When tetragonal LaPt2 (I4_1/amd) is calculated with r²SCAN, the formation energy is -1.08 eV/atom. When corundum-type Ti2O3 (R-3c) (no spin) is calculated with r2SCAN+U, the volume is 10.4 Å³/atom. Experiment gives Ti2O3 (R-3c) a volume of 10.44 Å³/atom (diffraction). When cubic Cs2MgVF6 (Fm-3m) is calculated with r2SCAN+U, the density is 4.98 g/cm³ and the energy above competing phases is 26 meV/atom. When monoclinic Bi2CoFeO6 (Cm) is calculated with r2SCAN+U, the density is 7.84 g/cm³ and the energy above competing phases is 33 meV/atom. We ran PBE on trigonal CaMgCu2As2 (P-3m1) and found that its magnetic moment is 0.00 μB/atom. We ran r2SCAN+U+rVV10 on hexagonal CsMnCl3 (cesium manganese chloride) (P6_3/mmc) and found that its volume is 27.7 Å³/atom. Experimentally, CsMnCl3 (R3m) has a volume of 28.11 Å³/atom (diffraction). When tetragonal Ba3Fe2F10 (I4/mmm) is calculated with r²SCAN, the formation energy is -3.46 eV/atom. We ran r2SCAN+rVV10 on Zn(OH)2 (P212121) and found that its density is 3.21 g/cm³, its energy above competing phases is 8 meV/atom and its cohesive energy is 3.71 eV/atom. As measured, it has a density of 3.053 g/cm³ (ε). When orthorhombic Lu5Si6O17I5 (Fmmm) is calculated with r2SCAN+rVV10, the computed least direct gap is 3.92 eV. When rhombohedral Na3SbS3 (sodium thioantimonite) (R3m) is calculated with r²SCAN, the density is 2.61 g/cm³, the energy above competing phases is 38 meV/atom and the cohesive energy is 3.10 eV/atom. We ran r²SCAN on orthorhombic Rh10Pt2As3 (Cmmm) and found that its shear modulus is 83 GPa and its Young's modulus is 222 GPa. When RbBiCdTe3 (Cmcm) is calculated with HSE06, the computed band gap is 1.27 eV. We ran r²SCAN on trigonal KLu2AuO4 (P-3m1) and found that its volume is 15.4 Å³/atom. We ran r2SCAN+rVV10 on hexagonal LaAcCl6 (P-6) and found that its volume is 27.5 Å³/atom. When monoclinic Pb2YSbO6 (C2/c) is calculated with HSE06, the volume is 14.4 Å³/atom. In the lab, Pb2YSbO6 (C2/c) shows a volume of 14.33 Å³/atom (300 K, diffraction). We ran r2SCAN+U on rhombohedral CsMnBr4 (R-3) and found that its largest atomic moment is 4.01 μB, its magnetisation is 0.22 T and its lead of parallel spins over the best other order is 66 meV per magnetic atom. We ran r2SCAN+rVV10 on MnHf2Te2 (I4/mmm) (no spin) and found that its formation energy is -0.39 eV/atom. We ran B3LYP on rock-salt rubidium fluoride (Fm-3m) and found that its computed least direct gap is 7.74 eV and its density is 3.68 g/cm³. Experimentally, it has a band gap of 10.3 eV and a density of 3.86 g/cm³ (halite type). When tetragonal ScTiGe (P4/nmm) is calculated with r²SCAN, the volume is 18.6 Å³/atom. When orthorhombic NOF (nitrosyl fluoride) (Pnma) is calculated with HSE06+D3, the computed band gap is 5.34 eV. We ran r2SCAN+rVV10 on trigonal NaCaUCl6 (P3) and found that its bulk modulus is 45 GPa. When orthorhombic K3Ba3Bi2Sb (Imm2) is calculated with r²SCAN, the volume is 48.2 Å³/atom. We ran r²SCAN on CoPt2Zn (I4/mmm) and found that its volume is 13.8 Å³/atom. We ran PBEsol+DMFT at 600 K with a fixed double counting, paramagnetic on hexagonal CsNi3Se4 (P6/mmm) (double counting: fixed, kelvin: 600) and found that its paramagnet's gap by DMFT is 0.0 eV, its mass enhancement by DMFT is 1.3, its electronic heat capacity coefficient γ by DMFT, per formula unit is 14.6 mJ/(mol K²), its paramagnet's largest lasting local moment along one axis by DMFT is 0.2 μB and its largest instantaneous local moment along one axis by DMFT is 1.00 μB. We ran r²SCAN on orthorhombic UTaN3 (Cmcm) and found that its largest atomic moment is 1.26 μB, its magnetisation is 0.00 T and its lead of parallel spins over the best other order is -44.9 meV per magnetic atom. We ran HSE06 on monoclinic InAlTe3 (Cc) and found that its computed least direct gap is 1.86 eV. We ran r²SCAN on Na4(CO3)F2 (P1) and found that its magnetic moment is 0.00 μB/atom. We ran PBE on tetragonal La2Cu2Ag (P4/mbm) and found that its formation energy is -0.21 eV/atom. We ran r2SCAN+rVV10 on tetragonal SrTc2As2 (I4/mmm) (remark: the magnetic order is undecided) and found that its magnetic moment is 0.35 μB/atom. When monoclinic Ni3AsO6 (P2/m) is calculated with r2SCAN+U, the density is 5.45 g/cm³. When CrVO4-type iron vanadate is calculated with r2SCAN+U, the shear modulus is 57 GPa and the Young's modulus is 143 GPa. We ran r²SCAN on trigonal CoNi3Al2 (P-3m1) and found that its density is 7.08 g/cm³, its energy above competing phases is 57 meV/atom, its cohesive energy is 4.74 eV/atom and its states at Fermi level is 0.46 per eV per atom.